Computed values

- Mg₃MoN₄ (Pmn2₁): r2SCAN volume 12.8 Å³/atom
- Nb4Si3 (Pnma): r2SCAN volume 15.8 Å³/atom
- Mg3Sc2Si3O12 (Ia-3d): r2SCAN volume 10.4 Å³/atom
- SrGeO₂ (Cc): r2SCAN volume 16.9 Å³/atom
- RbBi3S5 (Pnma): r²SCAN+rVV10 volume 28.0 Å³/atom; vs lab value: RbBi3S5 (Pnnm): volume 27.56 Å³/atom (diffraction)
- LiBe₃BO₅ (P2₁): r2SCAN volume 7.0 Å³/atom
- Te₂S₅ (P2/c): r²SCAN+rVV10 volume 27.8 Å³/atom
- ScZn₂Ge₂ (P3̄m1), NM calculation: r2SCAN volume 18.6 Å³/atom
- BiCu₃SnS₄ (Pbca): r²SCAN+rVV10 volume 19.6 Å³/atom
- Sc₃Ga₂ (Immm): r2SCAN volume 20.7 Å³/atom; vs lab value: Sc3Ga2 (I4/mcm): volume 20.35 Å³/atom (diffraction)
- Hf₃Fe₂CuSn₃ (P6̄2m): PBEsol volume 17.3 Å³/atom
- ZnSc2S4 (Fd-3m): r2SCAN volume 20.6 Å³/atom
- Na₃Mn₂P₃ (Pmma): r2SCAN volume 19.2 Å³/atom
- Sc₂GeSe₅ (P1̄): r2SCAN volume 26.1 Å³/atom
- TaVGe₂ (Cmmm): r2SCAN volume 15.3 Å³/atom
- NaCu₃Zn₂Ru₂O₁₂ (Pn3̄): r²SCAN+U volume 10.1 Å³/atom
- Ba3MgTe4 (P2/m): r2SCAN volume 42.1 Å³/atom
- SrSn2Se5 (Cmcm): r2SCAN volume 26.9 Å³/atom
- SrMn(CO₃)₂ (P1̄): r²SCAN+U volume 11.9 Å³/atom
- MgC₂ (P4₂/mnm): r²SCAN+rVV10 volume 12.6 Å³/atom
- ScGa4N5 (P3m1), no spin: r2SCAN volume 11.5 Å³/atom
- In3B4 (C2/m): r2SCAN volume 16.0 Å³/atom
- SrInGaO4 (P2/c): r2SCAN volume 14.2 Å³/atom
- SnMo₂O₇ (Pnna): r²SCAN+rVV10 volume 11.6 Å³/atom
- Pd₂O(SO₄) (P1̄): r²SCAN+rVV10 volume 12.8 Å³/atom
- BaLaAgFeO5 (P4/nmm): r²SCAN+U volume 14.5 Å³/atom
- Au6AlSi (P-1): r2SCAN volume 17.8 Å³/atom
- Zn₂ZrTiTe₆ (Pm): r²SCAN+rVV10 volume 28.9 Å³/atom
- Ag₂Zn₃SiAs₄ (Pmma): r²SCAN+rVV10 volume 20.1 Å³/atom
- hexagonal-diamond Ge (P63/mmc): HSEsol volume 22.3 Å³/atom; vs lab value: Ge (Fd-3m): volume 22.63 Å³/atom (diffraction)
- NaHgP (P6₃/mmc): r2SCAN volume 23.0 Å³/atom
- In₂SnO₄ (C2/c): r²SCAN+rVV10 volume 15.1 Å³/atom